Simulation summary

Compound, Symmetry, System, measured, Theory, Remark, Result
Ba2PbTiO6, "Fm-3m, #225", -, -, SevenNet-l3i5+D3(BJ) (machine-learned potential), without LO-TO splitting, top zone-centre optical mode 709 1/cm
Pt2Co2GeSi3, "Pm, #6", +1.2% equibiaxial strain in (001), -, PET-MAD-S 1.6 (machine-learned potential), -, E(ε) − E(0) 3.442 meV per atom; mean in-plane stress (negative in compression) 3.292 GPa
ditin trioxide, "Cmcm, #63", -, -, LDA, -, ΔEf -1.7 eV/atom
CdCo3O4, "Pm-3m, #221", -, -, PET-OMat-S (machine-learned potential), not the ground state, bulk modulus B0 151 GPa
HfZr6CN6, "Cm, #8", -, -, LDA, -, volume 12 Å3/atom
L12 PdCu3, -, initialized in Pm-3m symmetry, volume = 12.56 Å³/atom (diffraction), MEAM (force field), -, volume 12 Å3/atom
WAg, "Pm-3m, #221", at 4 gigapascals, -, MACE-MPA-0 (machine-learned potential), -, volume 16 Å3/atom
Li2CoMn3O8, R-3m, +2% uniaxial strain along [11-20], -, PBE, -, maximum local spin moment 2.261 Bohr magnetons; E(ε) − E(0) 2.313 meV per atom; stress along the uniaxial loading direction (positive for tension) 3.792 GPa
MoReS4, -, "2D slab, biaxial strain ε∥ = -3%", -, PBE, -, density of electronic states g(E) within roughly 0.2 eV on either side of the Fermi level 0.441 states/eV per atom; E(ε) − E(0) 18.61 meV per atom; average in-plane stress (tensile positive) -3.959 N/m
Fe2VO3F3, "Pmn21, #31", -, -, r²SCAN, -, magnetic moment 0.0 μ_B/atom
magnesium metagermanate, "C2/m, #12", -, "MgGeO3 (Pbca): optical gap = 5.68 eV (polycrystal, 295 K, diffuse reflectance)", HSE06@PBE, -, calculated minimum direct band gap 4.489 eV
Mg3Cu3S5Se, "P3m1, #156", -, -, PBEsol, -, volume 20 Å3/atom
FeScO3, "R32, #155", -, -, MACE-MPA-0 (machine-learned potential), not the ground state; without LO-TO splitting, top zone-centre optical mode 596 1/cm
titanium(IV) oxide, "P3221, #154", -, "TiO2 (phase not stated): shear modulus = 113.54 GPa (single crystal, 298 K), Young's modulus = 289.4 GPa (single crystal)", MACE-MPA-0 (machine-learned potential), -, arithmetic mean of the Voigt and Reuss shear moduli 15.78 GPa; Young's modulus (Voigt–Reuss–Hill average) 41.04 GPa; elastic stiffness c11 56.99 GPa; elastic stiffness c12 21.23 GPa; elastic stiffness c13 23.35 GPa; elastic stiffness c33 58.23 GPa
Sc3Al2N5, "Immm, #71", -1% equibiaxial strain in (001), -, PBEsol, -, directionally averaged hole effective mass (harmonic mean) 0.394 m0; E(ε) − E(0) 3.487 meV per atom; mean in-plane stress (negative in compression) -5.337 GPa
Ta3W2C5, "R-3m, #166", at 6 gigapascals, -, WC, doubtful, density of electronic states g(E) within roughly 0.2 eV on either side of the Fermi level 0.326 states/eV per atom
BN, F-43m, -3% uniaxial strain along [111], -, GFN1-xTB (tight binding), -, lowest optical-branch frequency at the BZ center (negative for an imaginary mode) 1011 1/cm
W3TiS3Se5, P3m1, -, -, GFN1-xTB (tight binding), -, density of electronic states g(E) within roughly 0.4 eV on either side of the Fermi level 0.310 states/eV per atom; arithmetic mean of the Voigt and Reuss shear moduli 25.89 GPa; Young's modulus (Voigt–Reuss–Hill average) 67.26 GPa; elastic stiffness c11 167.2 GPa; elastic stiffness c12 31.16 GPa; elastic stiffness c13 14.77 GPa
Ag6InSn, "P4/mmm, #123", -1% equibiaxial strain in (100), -, PBE, -, density of electronic states g(E) within roughly 0.2 eV on either side of the Fermi level 0.287 states/eV per atom; E(ε) − E(0) 0.395 meV per atom; mean in-plane stress (negative in compression) -0.548 GPa
Ge5SiN8, I-4, -, -, PET-OMat-S (machine-learned potential), -, lowest optical-branch frequency at the BZ center (negative for an imaginary mode) 152.8 1/cm
CoNi3Si8, "P4/mmm, #123", -, -, GFN1-xTB (tight binding), doubtful: it relaxed to a cell whose proportions differ from the given one's by over 8%, volume 15 Å3/atom
elpasolite cesium sodium indium chloride, -, -1.6% equibiaxial strain in (001), "unstrained Cs2NaInCl6 (Fm-3m): highest zone-centre phonon = 292 cm⁻¹ (powder, Raman spectroscopy)", PBEsol, without LO-TO splitting, top zone-centre optical mode 294 1/cm
SrSnO2, "P4mm, #99", with the lattice vectors of BaSnO2, -, HSEsol, -, calculated Eg 1.4 eV
ZrSiGe2, P-4m2, -, -, PBEsol, -, ΔEf 0.3 eV/atom
orthorhombic germanium(II) sulfide, -, +1% equibiaxial strain in (100), unstrained GeS (Pnma): volume = 20.48 Å³/atom (diffraction), LDA, -, volume 19 Å3/atom
TaNb2CN2, "Imm2, #44", +1.5% equibiaxial strain in (001), -, r²SCAN, -, volume 11 Å3/atom
Ti3Ru8Al, R3m, -, -, r²SCAN, -, density of electronic states g(E) within roughly 0.4 eV on either side of the Fermi level 1.064 states/eV per atom
WMoS2Se2, P-6m2, -1.2% biaxial strain in the (0001) plane, "WMoS2Se2 (alloy, P63/mmc): optical gap = 1.74 eV (nanostructure, UV-Vis absorbance)", GW (G0W0@PBE), -, calculated minimum direct band gap 1.652 eV
L12 Ag3Au, -, -, -, revPBE, -, density of electronic states g(E) within roughly 0.2 eV on either side of the Fermi level 0.285 states/eV per atom; average band velocity magnitude at EF 10.24 10⁵ m/s
hexagonal gallium mononitride, -, +1% equibiaxial strain in (0001), "unstrained GaN (wurtzite, P63mc): electronic permittivity = 5.35 (high-frequency), refractive index = 2.6 (at 360 nm, near band-gap wavelength)", PBE, -, lowest optical-branch frequency at the BZ center (negative for an imaginary mode) 137.1 1/cm; ⟨ε∞⟩ 6.109; long-wavelength refractive index n∞ averaged over polarisation directions 2.472
Fe2RuPd2Ni3, Pmm2, +1.5% biaxial strain in the (010) plane, -, PW91, -, magnetic moment 1.2 μ_B/atom
Fe3Co5, "Pmm2, #25", -, -, PBE, -, volume 11 Å3/atom